[HSE06@PBE] Mg3ZnO4 (Cmmm): computed smallest direct gap = 5.354 eV
[HSE06 hybrid DFT] Ga2TeSe (P-6m2), at 1 GPa: computed smallest direct gap = 0.924 eV [measured: GaTe0.5Se0.5 (alloy, monoclinic, C2/m): band gap = 1.8 eV (nanostructure, photoluminescence)]
[DFT-LDA] Ga3AlAs3Sb (Cm), +1.6% uniaxial strain along [001] (remark: doubtful: the gap is so narrow that the bands may be crossed or inverted): computed smallest direct gap = 0.095 eV
[HSE06@PBE] CaCd2Sb2 (P-3m1) (remark: doubtful: the step to a band edge, which was taken from another method's bands, may not hold here): computed smallest direct gap = 0.505 eV
[GGA-PBEsol] PbZn5S2Se4 (Cm): computed smallest direct gap = 1.500 eV
[RPBE] Ba3ZrTi2O9 (Pmm2), at 4 GPa: computed smallest direct gap = 2.529 eV
[HSE06@PBE] InGaAl2Se6 (R3): computed smallest direct gap = 1.123 eV
[GFN1-xTB (tight binding)] 27R-SiC (R3m), ε_biax = +2.4% in the (0001) plane: computed smallest direct gap = 3.111 eV [measured: unstrained SiC (cubic, F-43m): smallest direct gap = 6.0 eV (300 K)]
[AM05] SnGe4SeTe4 (Cm): computed smallest direct gap = 0.296 eV
[r2SCAN meta-GGA] perovskite KMgF3 (Pm-3m), ε_biax = +3% in the (001) plane: computed smallest direct gap = 8.230 eV
[GGA-PBE] InAsNi2O6 (R3), constrained to the InSbNi2O6 lattice: computed smallest direct gap = 0.248 eV
[HSE06 hybrid DFT] KLaHfO4 (P4/nmm): computed smallest direct gap = 5.124 eV
[GW (G₀W₀@PBE)] Cu2Se (R-3m), constrained to the Cu2S lattice: computed smallest direct gap = 0.322 eV [measured: unstrained Cu2Se (fluorite, Fm-3m): band gap = 1.2 eV (300 K, direct, uncertain)]
[HSE06 hybrid DFT] rhombohedral LaAlO3 (R-3c), at 3 GPa: computed smallest direct gap = 5.547 eV [measured: LaAlO3 (perovskite, R-3c) at ambient pressure: band gap = 5.6 eV]
[HSE06@PBE] pyrochlore Bi2Sn2O7, at 4.5 GPa: computed smallest direct gap = 4.162 eV
[DFT-LDA] wurtzite InN (P63mc), +0.8% biaxial strain in the (0001) plane (remark: doubtful: the gap is so narrow that the bands may be crossed or inverted): computed smallest direct gap = 0.023 eV [measured: unstrained InN (P63mc): band gap = 0.7 eV (photoluminescence)]
[GGA-PBEsol] BiCl3, sheet, constrained to the YCl3 lattice: computed smallest direct gap = 3.502 eV
[PBE0] BiTeCl (P6_3mc), ε_biax = +0.8% in the (0001) plane: computed smallest direct gap = 2.320 eV [measured: BiTeCl (P63mc): band gap = 0.77 eV (an absorption edge that doping may raise slightly, at 5 K, by infrared transmission, on thin flakes)]
[revTPSS] ScInAl2N4 (I-4): computed smallest direct gap = 2.752 eV
[GGA-PBE] SnSi5 (P3m1) (remark: doubtful: the gap is so narrow that the bands may be crossed or inverted): computed smallest direct gap = 0.423 eV
[GW (G₀W₀@PBEsol)] cubic CsSnBr3 (Pm-3m): computed smallest direct gap = 1.143 eV
[HSEsol] WGe3O8 (C2): computed smallest direct gap = 2.443 eV
[GW (G₀W₀@PBE)] Li5SbO5 (C2/m): computed smallest direct gap = 5.738 eV
[HSE06@PBE] tetragonal Ag2HgI4, ε_biax = +2.4% in the (001) plane: computed smallest direct gap = 2.155 eV [measured: Ag2HgI4 (I-4): band gap = 2.45 eV (nanostructure, diffuse reflectance)]